O3-ScNaO2
functional: HSE06 hybrid DFT
V/N: 11.7 Å^3/atom
observed: volume = 11.77 Å³/atom (diffraction)

triclinic HgAg2GeTeSe3 (space group P1)
functional: r2SCAN+rVV10
net magnetization: 0.00 μ_B/atom

triclinic SnZr3O8 (space group P1)
functional: r2SCAN meta-GGA
bulk elastic modulus: 201 GPa

RaCr2O6 (space group Cmcm)
functional: r2SCAN+U
remark: without scattering by spins
κph,a (300 K, r2SCAN+U BTE): 1.20 W/mK
lattice contribution to the thermal conductivity along b at 300 K (Peierls–Boltzmann equation, r2SCAN with a Hubbard U correction): 1.49 W/mK
phonon thermal conductivity in the c direction at 300 K from the BTE with r2SCAN+U force constants: 4.63 W/mK
largest principal value of the r2SCAN+U BTE lattice thermal conductivity tensor at 300 K: 4.63 W/mK
r2SCAN+U BTE mean phonon thermal conductivity at 300 K neglecting phonon-isotope scattering: 2.47 W/mK

tetragonal AuMn (space group P4/mmm)
functional: r2SCAN meta-GGA
maximum local moment m_max: 4.21 Bohr magnetons
net magnetization: 0.00 T
abs(P(EF)): 0.00 %
E(lowest non-FM order) − E(FM): -114 meV per magnetic atom
observed: ordered moment = 4.2 μB (body-centred tetragonal, c/a < 1, for Mn)

monoclinic In5TlS7 (space group P21/m), temperature: 900, bands: hse06, carriers: holes, doping: 19
functional: r2SCAN's bands fitted to HSE06's (with spin-orbit coupling)
Eg used (HSE06+SOC): 1.22 eV

monoclinic Sr2GeS4 (space group P21), temperature: 300
functional: Boltzmann equation in PET-MAD, on a structure that the potential relaxed and DFT didn't
average lattice thermal conductivity at 300 K from the Boltzmann transport equation with a machine-learned potential: 0.94 W/mK
lattice thermal conductivity along the most conductive direction at 300 K from the Boltzmann transport equation with a machine-learned potential: 1.11 W/mK
lattice contribution to the thermal conductivity at 300 K, minimized over direction (Boltzmann equation, ML interatomic potential): 0.79 W/mK
κL anisotropy (max/min) at 300 K from the phonon BTE with an ML potential: 1.41
average isotopically pure lattice thermal conductivity at 300 K (BTE, machine-learning potential): 0.95 W/mK
average fractional linewidth Γ/ω at T = 300 K from the phonon BTE with an ML potential: 4.57 %

monoclinic Cd2Cs2S3 (space group C2/m)
functional: r2SCAN+rVV10
formation energy from the elements: -1.10 eV per atom

orthorhombic sodium metaniobate (NaNbO3) (space group Pnma)
functional: r2SCAN meta-GGA
mass per unit volume: 4.65 g/cm³
energy relative to the most stable decomposition products: 7 meV/atom
cohesion energy: 5.94 eV per atom
observed: NaNbO3 (orthorhombic, Pbcm): density = 4.55 g/cm³

cubic BiNb3 (space group Pm-3n), (221) surface
functional: r2SCAN meta-GGA
work function Φ: 3.78 eV

monoclinic AlCa3N3 (space group P21/c)
functional: r2SCAN meta-GGA
high-frequency dielectric constant ε∞: 5.27
frequency of the softest optical mode at the Brillouin-zone center: 85 1/cm
frequency of the highest optical mode at the Γ point (LO–TO splitting included): 742 1/cm
lowest IR-active phonon frequency: 93 1/cm
birefringence in the static limit: 0.84

spinel CdIn2O4 (space group Fd-3m)
functional: perturbation theory (r2SCAN)
electronic contribution to the dielectric constant as entered in AMSET: 4.4

CdSb2 (space group P-3m1), (01-11) surface
functional: r2SCAN+D4
work function Φ: 4.29 eV

tetragonal AuK5I4 (space group I4/mmm)
functional: derived from HSE06 and from r2SCAN's bands fitted to HSE06's (with spin-orbit coupling)
calculated band gap including spin-orbit coupling: 3.47 eV

rhombohedral Cs2ZrB2O6 (space group R-3m)
functional: a photodiode's simulation (drift-diffusion, with HSE06's gap and AMSET on r2SCAN's bands)
bandwidth (BW) as a photodiode: 1.828 GHz
bandwidth-efficiency product (BEP): 0.04 GHz
saturation photocurrent density: 701.6 A/cm²
QE at 213 nm: 2 %

half-Heusler SnPtTi, gap: own, wavelength: 193, period: 100, width: 30, height: 150
functional: Meep, on r2SCAN
wire-grid PER at 193 nm: 16.8 dB
transmittance of the wire-grid polariser at a wavelength of 193 nm: 34 %

tetragonal NbCu2LaBa2O8 (space group I4/mcm)
functional: r2SCAN+U
V/N: 13.6 Å^3/atom

tetragonal Zn5Cu2Ru (space group I4/mmm)
functional: r2SCAN, for the best-conducting or the mean polarisation
remark: above a zero of ε1 at 2.07 eV that is too damped to count
energy of the first plasmon for the polarisation of highest conductivity or averaged over polarisations: 14.86 eV

orthorhombic InRuLa3 (space group Ama2), spin-paired calculation
functional: r2SCAN meta-GGA
mass per unit volume: 6.59 g/cm³
cohesion energy: 4.52 eV per atom
total DOS at the Fermi energy: 0.726 per eV per atom

YAlTeO6 (space group P312)
functional: r2SCAN meta-GGA
net magnetization: 0.00 μ_B/atom

monoclinic CuRhZr2 (space group P21/m)
functional: r2SCAN+rVV10
net magnetization: 0.00 μ_B/atom

wolframite indium orthotantalate (space group P2/c), temperature: 300, mass of: In, mass: 45.0
functional: Boltzmann equation in r2SCAN, with In's mass set to 45
orientation-averaged phonon thermal conductivity at 300 K from the Boltzmann transport equation using r²SCAN and a modified mass for one element: 12.35 W/mK
largest eigenvalue of κ_lat (r2SCAN, phonon BTE, T = 300 K, one element's mass altered): 15.82 W/mK
smallest principal component of the lattice thermal conductivity tensor at 300 K from the Boltzmann transport equation with r²SCAN and a modified mass for one element: 9.10 W/mK
ratio of maximum to minimum directional lattice thermal conductivity at 300 K from the Boltzmann transport equation with r2SCAN and an altered atomic mass for one element: 1.74
orientationally averaged lattice thermal conductivity κl at 300 K with monoisotopic elements and mass substitution on one species (Peierls–Boltzmann equation, r2SCAN): 12.36 W/mK
mean phonon Γ/ω at 300 K (r2SCAN BTE, atomic mass of one species altered): 1.30 %

tetragonal Ga2Sr3O6 (space group I4/mmm)
functional: HSE06 hybrid DFT
lattice thermal conductivity along the a axis at 300 K from the Boltzmann transport equation with HSE06: 5.62 W/mK
κ_lat along the b axis at 300 K from the phonon Boltzmann equation in HSE06: 5.62 W/mK
component of the lattice thermal conductivity tensor along c at 300 K (DFT-HSE06, BTE): 3.88 W/mK
phonon mean free path at which the normalized cumulative κL reaches 0.5 (BTE with HSE06, T = 300 K): 14.8 nm
average isotopically pure lattice thermal conductivity at 300 K (BTE, HSE06): 5.05 W/mK
proportion of heat-carrying phonon scattering due to 4-phonon interactions at 300 K (Peierls-Boltzmann equation, HSE06 hybrid functional): 8.2 %

monoclinic ZnMg2Te3 (space group Cc)
functional: HSE06 hybrid DFT
V/N: 32.1 Å^3/atom

monoclinic ScFe3Bi4O12 (space group C2)
functional: r2SCAN meta-GGA
formation energy from the elements: -1.72 eV per atom

cubic Pd7Mn (space group Fm-3m), (111) surface
functional: r2SCAN meta-GGA
specific surface energy: 1.54 J m-2

hexagonal GdHI2 (space group P63/mmc)
functional: HSE06 hybrid DFT
calculated energy gap: 3.71 eV

monoclinic CdCu2SiTe2S2 (space group C2)
functional: HSE06 hybrid DFT
maximum directional lattice thermal conductivity κ_lat at T = 300 K (BTE with HSE06 force constants): 3.65 W/mK

hexagonal Cu6Ba2P3 (space group P-62m)
functional: r2SCAN+rVV10
calculated energy gap: 0.00 eV

γ-calcium orthosilicate
functional: r2SCAN+rVV10
calculated Eg (direct): 4.86 eV

Ga2BAs3O12 (space group P63/m)
functional: r2SCANh
calculated energy gap: 5.08 eV

monoclinic CdRhMg (space group P21/c)
functional: Meep, on r2SCAN
extinction ratio of the wire-grid polarizer at 365 nm: 26.8 dB
optical transmittance of the wire grid at a wavelength of 365 nm: 66 %